Computed values

Task: estimate the DFT (LDA) result for D019 WCo3 in P63/mmc (+1.6% biaxial strain in the (10-10) plane).
Answer: near-Fermi-level density of states (DOS, window half-width ≈ 0.2 eV) 1.041 states/eV per atom

Q: What does SCAN give for Li₈Cu in I4/mmm?
A: The near-Fermi-level density of states (DOS, window half-width ≈ 0.2 eV) is 0.442 states/eV per atom.

Task: estimate the DFT-PBEsol result for Ru2Ni4CoCu in C222 (on the lattice of Ru2Ir4CoCu) (remark: doubtful).
Answer: near-Fermi-level density of states (DOS, window half-width ≈ 0.2 eV) 1.641 states/eV per atom, spin polarization near E_F -13.34 % and maximum site-projected spin moment 1.750 μB

Q: What does DFT (LDA) give for rock salt TiC (+1% uniaxial strain along [110], other dimensions held)?
A: The near-Fermi-level density of states (DOS, window half-width ≈ 0.2 eV) is 0.155 states/eV per atom and the average electron speed at the Fermi level is 5.406 10⁵ m/s.

Q: What does DFT-r2SCAN give for CaCuAsF in P4/nmm (+1% uniaxial strain along [100], other dimensions held)?
A: The near-Fermi-level density of states (DOS, window half-width ≈ 0.2 eV) is 0.395 states/eV per atom, the E_strain is 0.706 meV per atom and the longitudinal stress in uniaxial tension (+) or compression (−) is 1.062 GPa.

Q: What does PBEsol+SOC give for PrRhNiPbSb in P4/nmm?
A: The near-Fermi-level density of states (DOS, window half-width ≈ 0.2 eV) is 2.211 states/eV per atom, the maximum site-projected spin moment is 1.967 μB and the maximum absolute site-resolved orbital moment m_orb is 1.761 μB.

Task: estimate the DFT-PBEsol result for Ag₃Ru₄ in R3̄m (-2% biaxial strain in the (0001) plane).
Answer: near-Fermi-level density of states (DOS, window half-width ≈ 0.2 eV) 0.970 states/eV per atom, E_strain 19.11 meV per atom and mean in-plane stress (negative in compression) -11.08 GPa

Q: What does DFT-PBEsol give for MnFePtNi5 in Amm2 (+2% uniaxial strain along [100])?
A: The near-Fermi-level density of states (DOS, window half-width ≈ 0.2 eV) is 0.749 states/eV per atom, the spin polarization near E_F is -30.07 %, the maximum site-projected spin moment is 3.290 μB, the E_strain is 2.467 meV per atom and the longitudinal stress in uniaxial tension (+) or compression (−) is 3.564 GPa.

Q: What does r2SCAN+rVV10 give for Mn₃Sn in Pm3̄n (remark: not the ground state)?
A: The near-Fermi-level density of states (DOS, window half-width ≈ 0.2 eV) is 0.595 states/eV per atom, the spin polarization near E_F is -65.57 %, the maximum site-projected spin moment is 3.811 μB and the relative energy vs. the P63/mmc polymorph is 32.51 meV per atom.
When Mn3Sn (P63/mmc) is measured, the ordered moment is 2.54 μB (single crystal, for Mn, single-crystal neutron diffraction at 300 K).

Task: estimate the DFT-HSE06 result for Ru₂PtAgAl₆ in Amm2.
Answer: near-Fermi-level density of states (DOS, window half-width ≈ 0.2 eV) 0.112 states/eV per atom

Q: What does DFT-HSE06 give for GeSn6C in Amm2?
A: The near-Fermi-level density of states (DOS, window half-width ≈ 0.2 eV) is 0.142 states/eV per atom.

Q: What does DFT (LDA) give for Ni₂Pt in P3̄m1?
A: The near-Fermi-level density of states (DOS, window half-width ≈ 0.2 eV) is 1.645 states/eV per atom, the average electron speed at the Fermi level is 2.725 10⁵ m/s, the spin polarization near E_F is -72.00 % and the maximum site-projected spin moment is 0.722 μB.

Q: What does DFT (LDA) give for NiW₈ in I4/mmm (on the lattice of TiW8)?
A: The near-Fermi-level density of states (DOS, window half-width ≈ 0.2 eV) is 0.884 states/eV per atom.

Q: What does DFT-PBEsol give for HfCo2NiGe2 in P-4m2?
A: The near-Fermi-level density of states (DOS, window half-width ≈ 0.2 eV) is 1.055 states/eV per atom.

Q: What does DFT-PBEsol give for Ba₂TcSe₄ in I4/mmm (+1.2% biaxial strain in the (100) plane)?
A: The near-Fermi-level density of states (DOS, window half-width ≈ 0.2 eV) is 0.625 states/eV per atom, the E_strain is 1.901 meV per atom and the mean in-plane stress (negative in compression) is 1.020 GPa.

Task: estimate the DFT-PBEsol result for Co₄Ni₅Pt in Amm2 (+1.8% shear strain between [100] and [001]).
Answer: near-Fermi-level density of states (DOS, window half-width ≈ 0.2 eV) 1.083 states/eV per atom, spin polarization near E_F -67.91 %, maximum site-projected spin moment 1.754 μB, E_strain 1.742 meV per atom and τ_shear 2.816 GPa

Q: What does vdW-DF give for PtNi₃Si₂ in P6̄m2?
A: The near-Fermi-level density of states (DOS, window half-width ≈ 0.2 eV) is 0.563 states/eV per atom.

Task: estimate the r2SCAN-L result for AgZrNO in P4/mmm (at 10 GPa).
Answer: near-Fermi-level density of states (DOS, window half-width ≈ 0.2 eV) 0.230 states/eV per atom and average electron speed at the Fermi level 6.137 10⁵ m/s

Q: What does DFT-r2SCAN give for CoPtIr₂Si₄ in Pm?
A: The near-Fermi-level density of states (DOS, window half-width ≈ 0.2 eV) is 0.214 states/eV per atom.

Q: What does DFT-PBEsol give for Sr3Tl in P4/mmm (remark: doubtful)?
A: The near-Fermi-level density of states (DOS, window half-width ≈ 0.2 eV) is 0.996 states/eV per atom, the Poisson's ratio from the Hill-averaged bulk and shear moduli is 0.230, the polycrystalline shear wave velocity is 1.616 km/s and the Debye temperature from elastic constants is 152.8 K.

Q: What does rVV10 give for Co₅GaAs in P4/mmm?
A: The near-Fermi-level density of states (DOS, window half-width ≈ 0.2 eV) is 1.237 states/eV per atom, the spin polarization near E_F is -71.03 % and the maximum site-projected spin moment is 1.586 μB.

Q: What does DFT-PBEsol give for Hf₅Pd in Cmmm (+1% uniaxial strain along [100])?
A: The near-Fermi-level density of states (DOS, window half-width ≈ 0.2 eV) is 1.204 states/eV per atom, the E_strain is 0.637 meV per atom and the longitudinal stress in uniaxial tension (+) or compression (−) is 1.108 GPa.

Q: What does BLYP give for Heusler TaCo₂Al (+1% biaxial strain in the (001) plane, other dimensions held)?
A: The near-Fermi-level density of states (DOS, window half-width ≈ 0.2 eV) is 0.357 states/eV per atom, the average electron speed at the Fermi level is 3.172 10⁵ m/s, the spin polarization near E_F is 37.47 % and the maximum site-projected spin moment is 1.004 μB.
Measurements on unstrained TaCo2Al (Fm-3m) find an ordered moment of 0.75 μB (for Co).

Task: estimate the vdW-DF3-opt2 result for MoIr₂Co in Cmcm.
Answer: near-Fermi-level density of states (DOS, window half-width ≈ 0.2 eV) 0.864 states/eV per atom